[PBE+D3(BJ)] monoclinic SiO2 (C2), H_O center (site 4 of 5), on 1 of 16 sublattice sites: net spin moment of the cell = 1 μB, largest spin moment on one atom = 0.072 μB
[PET-OMat-S (machine-learned potential)] BaSi (Cmcm), (100) surface, 7.4 Å film: surface energy = 0.6 J/m2
[PBE+D3(BJ)] monoclinic Hf2Se3Te (P2_1/m), O_i^0 center, relative to the pure elements, supercell of 24 atoms: defect formation energy = -2.2 eV
[MACE-MPA-0 (machine-learned potential)] rutile GeO2(100) (P4_2/mnm), thickness t = 11.2 Å: surface energy = 0.9 J/m2
[MACE-MPA-0 (machine-learned potential)] 4H-ZnS (P6_3mc): volume = 20 Å³/atom; vs observed: volume 19.81 Å³/atom (4-layer polytype, diffraction)
[PBEsol+D3(BJ)] rhombohedral AsSbI6 (R3), atomically thin sheet, layer count 2: hole mass (harmonic mean over directions) = 1.169 m_e
[PET-OMat-S (machine-learned potential)] orthorhombic Ni5CuCoPt (I2_12_12_1): volume = 12 Å³/atom
[vdW-DF-C09] monoclinic TiNiNa2O4 (P2/m), Ni_Na^0 center (site 2 of 2), relative to the pure elements, supercell of 32 atoms (remark: doubtful: it includes the strain energy of another functional's geometry): defect formation energy = 4.2 eV
[PBE] orthorhombic InGaAsBi (Pmm2), Sn_In center, x_Sn = 25%: lattice constant a = 4.446 Å, lattice constant b = 4.494 Å, lattice constant c = 6.389 Å, mean distance from the doped site to its 4 nearest neighbours = 2.856 Å, change in volume per atom = 1.416 %
[HSE03] triclinic In8PSb7 (P1), V_Sb^0 center (site 5 of 7), supercell size: 32 atoms (remark: doubtful): net spin moment of the cell = 0.000 μB, largest spin moment on one atom = 0.000 μB
[PET-OMat-S (machine-learned potential)] rhombohedral PbSi2Ge2C5 (R3m): bulk modulus = 152 GPa
[PBEsol] tetragonal BiY2O2 (I4/mmm), C_i^0 center, biaxially strained by -0.75% in the (001) plane (ordered-cell indices), supercell of 25 atoms: largest shift of a host atom = 0.326 Å